First-principles data

crystal	space group	case	theory	remark	result	measured
CrIr3	Pm-3m	niobium atom occupying an iridium lattice site (NbIr), 1-in-24 replacement	r2SCAN meta-GGA	-	substitutional energy -0.17 eV	-
NaLiBe2P2	P-3m1	neutral sodium vacancy defect (VNa), 54-atom supercell, elemental reference states	r2SCAN meta-GGA	-	formation energy E_f 2.43 eV	-
CoSb2-type iridium pernitride	-	boron atom occupying a nitrogen lattice site (BN) (site 1 of 2), 1-in-24 replacement	r2SCAN meta-GGA	-	substitutional energy 0.09 eV	-
SrPdZnSn2	-	(100) film, slab thickness of about 9 Å, indexed in the ordered cell, Pd atoms nearest the surface replaced with Au	MS-B86bl	-	electronic density of states near the Fermi level (within about 0.2 eV) 0.455 states/eV per atom	-
ZrNi2Si	P63/mmc	(10-10) surface, 3.4 Å film	r2SCAN meta-GGA	-	electronic density of states near the Fermi level (within about 0.2 eV) 0.691 states/eV per atom	-
ZrPt2Se5Te	Cm	sheet, 1 monolayer	optB88-vdW	-	directionally averaged hole effective mass (harmonic mean) 0.643 m0	-
SrScAgTe3	Cmcm	-	r2SCAN meta-GGA	-	ΔE_f -1.28 eV atom⁻¹	-
Mo12PtSi3	Pmmm	neutral molybdenum vacancy defect (VMo) (site 3 of 5), 32-atom supercell, elemental reference states	DFT (PBEsol)	-	formation energy E_f 2.89 eV	-
Ba3Sr2Sb3	P63/mcm	yttrium atom occupying a strontium lattice site (YSr), 1-in-12 replacement	r2SCAN meta-GGA	-	unit-cell edge length a 9.898 Å; c lattice constant 7.600 Å; average distance from the dopant site to its 14 nearest neighbors 3.801 Å; ΔV/V (per-atom volumes) -0.981 %	-
scheelite-type CaMoO4	I41/a	-	r2SCAN meta-GGA	-	ΔE_f -2.79 eV atom⁻¹	formation enthalpy -1546 kJ/mol (298 K, Kubaschewski's thermochemical tables)
LaInAl	P31m	neutral Al interstitial, 27-atom cell, from the pure elements	DFT (PBEsol)	doubtful: a reported test of magnetic order or of stability may not show what is said of it	formation energy E_f 0.25 eV	-
Mo2ReSe6	Cm	sheet, 1 monolayer	r²SCAN+D3(BJ)	-	electronic density of states near the Fermi level (within about 0.2 eV) 0.439 states/eV per atom	-